Computed values

According to r2SCAN, YPaC2 (R-3m) has a V/N of 16.7 A^3/atom.
According to r2SCAN, Li3B5O9 (P21) has a V/N of 7.2 A^3/atom.
According to r2SCAN, GeSiO4 (P-421m) has a V/N of 15.3 A^3/atom.
According to PBEsol, SrMgZn4P4 (C2/m) has a V/N of 18.6 A^3/atom.
According to r2SCAN+rVV10, Ta2BCl2 (P-3m1) has a V/N of 17.1 A^3/atom.
At the r2SCAN+rVV10 level, KLiI2 (P63/mmc) shows a V/N of 34.3 A^3/atom.
At the r2SCAN level, Ba2SrNbO5(OH) (Cm) shows a V/N of 15.2 A^3/atom.
According to r2SCAN, Rb2GeBr6 (Fm-3m) has a V/N of 32.7 A^3/atom.
At the r2SCAN level, Cs2LiTlF6 (C2/m) shows a V/N of 18.0 A^3/atom.
According to r2SCAN+rVV10, Li2IrPt (P-6m2) has a V/N of 13.2 A^3/atom.
At the r2SCAN+rVV10 level, Sb2SeCl (R-3m) shows a V/N of 30.0 A^3/atom.
According to r2SCAN+rVV10, Cs2AgScCl6 (Fm-3m) has a V/N of 27.9 A^3/atom.
In experiments on Cs4Zr3Se14 (C2/c), the volume is 31.93 Å³/atom (153 K, diffraction). According to r2SCAN+rVV10, Cs4Zr3Se14 (C2/c) has a V/N of 32.0 A^3/atom.
As measured, Pt3Ga (P4/mbm) has a volume of 14.76 Å³/atom (diffraction). According to r2SCAN, Pt3Ga (I4/mcm) has a V/N of 15.0 A^3/atom.
At the r2SCAN level, Ti3In5 (Cmmm) shows a V/N of 19.9 A^3/atom.
According to r2SCAN, Rb2K2BeAs2 (R-3m) has a V/N of 36.4 A^3/atom.
At the r2SCAN+rVV10 level, CuAl2Te3I (Cm) shows a V/N of 30.5 A^3/atom.
When ScAlO3 (Pnma) is measured, the volume is 9.30 Å³/atom (293 K, diffraction). According to r2SCAN, ScAlO3 (R3m) has a V/N of 10.4 A^3/atom.
According to r2SCAN, MgBe2Cl6 (C222) has a V/N of 23.0 A^3/atom.
According to r2SCAN, Pd2Te (Fm-3m) has a V/N of 20.1 A^3/atom.
Experiment gives Tl4PbI6 (Pbam) a volume of 39.36 Å³/atom (diffraction). At the r2SCAN+rVV10 level, Tl4PbI6 (P4/mnc) shows a V/N of 38.5 A^3/atom.
At the r2SCAN level, KIn2Sn2 (I4/mmm) shows a V/N of 31.8 A^3/atom.
According to r2SCAN, semi-Heusler MnCuSb has a V/N of 18.8 A^3/atom.
At the r2SCAN level, Rh2Ir7C (R3m) shows a V/N of 13.3 A^3/atom.
According to r2SCAN+rVV10, Pb2SnF6 (P-1) has a V/N of 16.1 A^3/atom.
According to r2SCAN+rVV10, ThIrSb (F-43m) has a V/N of 25.2 A^3/atom.
According to r2SCAN, ScHfAl (P63/mmc) has a V/N of 20.3 A^3/atom.
According to r2SCAN+rVV10, Rb2(N3)I (I4/mmm) has a V/N of 25.7 A^3/atom.
According to PBEsol, OsRhAs2 (Pmn21) has a V/N of 15.3 A^3/atom.
At the r2SCAN level, NdLuO2Br2 (P4/nmm) shows a V/N of 21.5 A^3/atom.
At the r2SCAN+rVV10 level, HgTaS2 (R-3m) shows a V/N of 21.4 A^3/atom.
According to PBEsol, Be4Al3B4 (I4/mmm) has a V/N of 8.8 A^3/atom.